First-principles data

formula & space group & method & r2SCAN gap without the coupling [eV] & measured \\
\hline
Sn3Te2Cl2 & C2/m & r2SCAN & 0.19 & - \\
CdPdPt2O6 & Cmmm & r2SCAN & 0.77 & - \\
RhAsS$_4$ & No. 12 & r2SCAN & 0.91 & - \\
ZnCo2O4 & Fd-3m & r2SCAN & 1.64 & ZnCo2O4 (Fd-3m): band gap 1.3 eV (film, x-ray photoemission and absorption with optical spectroscopy) \\
TaC$_2$H$_6$TeCl$_5$ & No. 36 & r2SCAN & 2.05 & - \\
C7H6NNaO3S2 & P212121 & r2SCAN & 2.66 & - \\
Ca$_4$AsCl$_5$ & No. 12 & r2SCAN & 2.03 & - \\
Lu$_2$W$_3$O$_{12}$ & No. 15 & r2SCAN & 4.16 & - \\
LiAgSnCl$_6$ & No. 163 & r2SCAN & 2.01 & - \\
ordered K$_{0.5}$Na$_{0.5}$ScCl$_4$ & No. 10 & r2SCAN & 3.60 & - \\
C$_8$H$_6$Cu$_2$I$_2$N$_2$ & No. 14 & r2SCAN & 0.90 & - \\
LiBaGaAs$_2$ & No. 12 & r2SCAN & 0.61 & - \\
LaHfNbO6 & P-31c & r2SCAN & 4.29 & - \\
Ba2Sb4SiS10 & P42/mbc & r2SCAN & 1.68 & - \\
KAcCr$_2$O$_8$ & No. 164 & r2SCAN & 3.18 & - \\
Na$_4$MgSi$_2$Se$_6$ & No. 5 & r2SCAN & 3.30 & band gap 2.85 eV (UV-vis-NIR diffuse reflectance) \\
KTh2V3O12 & C2/c & r2SCAN & 3.73 & - \\
Tl$_3$PaSn$_2$S$_6$ & No. 12 & r2SCAN & 1.34 & - \\
rutile ZnF2 & P42/mnm & r2SCAN & 4.28 & band gap 7.0 eV \\
Bi$_2$ZnTiO$_6$ & No. 8 & r2SCAN & 1.59 & - \\
Cs$_3$HgCd$_2$F$_9$ & No. 164 & r2SCAN & 2.82 & - \\
Li$_2$NbOF$_5$ & No. 5 & r2SCAN & 5.26 & - \\
Ba$_3$Sc$_2$O$_5$Br$_2$ & No. 139 & r2SCAN & 4.33 & - \\
C$_{10}$H$_{12}$Br$_{10}$S$_8$ & No. 2 & r2SCAN & 1.34 & - \\
BaSn2O3 & Pca21 & r2SCAN & 1.55 & - \\
K2AlH4F & P4/mmm & r2SCAN & 2.51 & - \\
Ga$_2$Te$_3$ & No. 44 & r2SCAN & 0.54 & Ga2Te3 (sphalerite, F-43m): band gap 1.35 eV (298 K) \\
SnGeS2 & Pm & r2SCAN & 0.23 & - \\
SrYAgTe$_3$ & No. 11 & r2SCAN & 0.90 & - \\
BaIn2Se4 & Fddd & r2SCAN & 2.27 & band gap 2.62 eV (single crystal, 11 K, optical energy gap) \\
C$_2$H$_6$N$_4$O & No. 14 & r2SCAN & 5.09 & - \\
Ta$_2$Ru$_3$Ge$_2$ & No. 160 & r2SCAN & 0.49 & - \\